Compound & Symmetry & Case & expt. & Theory & Remark & Result \\
\hline
CrAsS4 & C2/m & started as C2 & - & r2SCAN+rVV10 & - & density 3.363 g/cm³; mean distance to the nearest neighbour 2.215 Å; lattice constant a 11.29 Å; lattice constant b 7.264 Å; lattice constant c 6.144 Å; β of the conventional cell 90.89 ° \\
CdKO2Rb & I4mm & +3% biaxial strain in the (001) plane, other dimensions held & - & PBEsol+D3(BJ) & - & hole mass (harmonic mean over directions) 1.962 m_e; energy relative to the unstrained cell 7.401 meV/atom; mean in-plane stress, positive in tension 1.737 GPa \\
SnV2 & I4/mmm & +1.5% biaxial strain in the (001) plane & - & r2SCAN & - & strain normal to the (001) plane -1.461 % \\
Cs2F6NaYb & Fm-3m & - & - & r2SCAN & - & mean electron effective mass 0.45 electron masses \\
Bi2CuLiO2S2 & P-4m2 & - & - & MACE-MPA-0+D3(BJ) (machine-learned potential) & without LO-TO splitting & highest zone-center phonon frequency 437 cm⁻¹ \\
BaBr2HgO2Pb & Cm & - & - & HSE06 & - & computed band gap 3.89 eV \\
BaCuIO6 & P-31m & - & - & SevenNet-l3i5 (machine-learned potential) & - & volume 16.0 Å³ per atom \\
C10H2I2O2S2 & C2/c & - & - & r2SCAN+D3(BJ) & - & volume 16.0 Å³ per atom \\
Pb5S2SeTe2 & I4mm & - & - & AK13 & - & mean electron effective mass 0.51 electron masses \\
Hf2S8TiV & P-3m1 & - & - & HSE06+D3(BJ) & - & computed band gap 0.27 eV \\
C6H14N4O4S2 & P-1 & at 2 GPa & - & HSE06+D3 & - & computed band gap 3.62 eV \\
BaCu2Ni & R3m & -1% biaxial strain in the (0001) plane & - & HSE06 & - & computed band gap 0.00 eV \\
AuCaGeNaS4 & C2 & -3% biaxial strain in the (010) plane & - & mBEEF & - & computed band gap 2.10 eV \\
tetragonal O4V2Zn & - & at 2 GPa & - & PBEsol & - & net magnetic moment 0.00 μB per atom \\
C12H10Cl2HgN2O4 & P-1 & - & - & HSE12 & - & computed smallest direct gap 3.860 eV \\
CoFe3Ni6Pd2 & P4mm & - & - & r2SCAN & - & density of states within about 0.4 eV of the Fermi level 0.616 states/eV per atom; spin polarisation near the Fermi level -48.40 %; largest spin moment on one atom 3.296 μB \\
CrFe & Pmma & - & Fe0.5Cr0.5 (alloy, Im-3m): saturation moment per atom = 0.93 μB (saturation magnetisation at 0 K) & PBEsol & - & net magnetic moment 0.07 μB per atom \\
Ba2GaTaO6 & Fm-3m & - & - & r2SCAN & - & volume 13.1 Å³ per atom \\
Cd6S5Te & R3 & +1% uniaxial strain along [1-100] & - & HSE06 & - & mean transverse strain -0.351 % \\
Ba6Tc2N6O & R-3 & - & - & PET-OMat-S (machine-learned potential) & - & lowest optical phonon at the zone centre (negative if imaginary) 44.65 cm⁻¹ \\
CdIn4MgSe8 & R3m & - & - & HSE12s & - & computed band gap 0.60 eV \\
BaPt4Sr3Te4 & C2/m & -1% uniaxial strain along [010] & - & MACE-MPA-0 (machine-learned potential) & - & volume 27.6 Å³ per atom \\
LiFeF6 & R-3 & - & - & PBEsol & - & net magnetic moment 0.38 μB per atom \\
Au2IrSc4Zn & R-3m & - & - & PBEsol & - & formation energy -0.76 eV per atom \\
Co6Cu & C2/m & - & - & r2SCAN & - & lattice constant a 8.267 Å; lattice constant b 2.487 Å; lattice constant c 7.466 Å; density 9.073 g/cm³; mean distance to the nearest neighbour 2.466 Å; β of the conventional cell 95.76 ° \\
Br & C2/m & at 2 GPa & - & r2SCAN+rVV10 & doubtful: the gap is so narrow that the bands may be crossed or inverted & computed band gap 0.06 eV \\
CuIn2NaSe4 & Aem2 & - & - & HSE06 & - & median energy of the optical transitions 4.777 eV \\
CuPt5 & Cmmm & on the lattice of Pt5Au & - & LDA & - & reflectance at 589 nm 73.74 %; refractive index at 589 nm 1.974; extinction coefficient at 589 nm 4.607; refractive index at 193 nm 1.774; extinction coefficient at 193 nm 1.535 \\
C2GaInNb4 & P-6m2 & -0.8% biaxial strain in the (0001) plane & - & r2SCAN & - & computed band gap 0.00 eV \\
CuS2C2O6H6 & P-1 & - & - & rev-vdW-DF2 & - & largest spin moment on one atom 0.645 μB \\
anti-CdCl2-type Cs2O & R-3m & - & - & PBEsol & - & lowest optical phonon at the zone centre (negative if imaginary) 51.21 cm⁻¹; mean electronic relative permittivity 4.667; long-wavelength refractive index (mean over directions) 2.160 \\
CSe2 & P4_2/mnm & at 1 GPa & - & r2SCAN+D4 & - & computed band gap 2.11 eV \\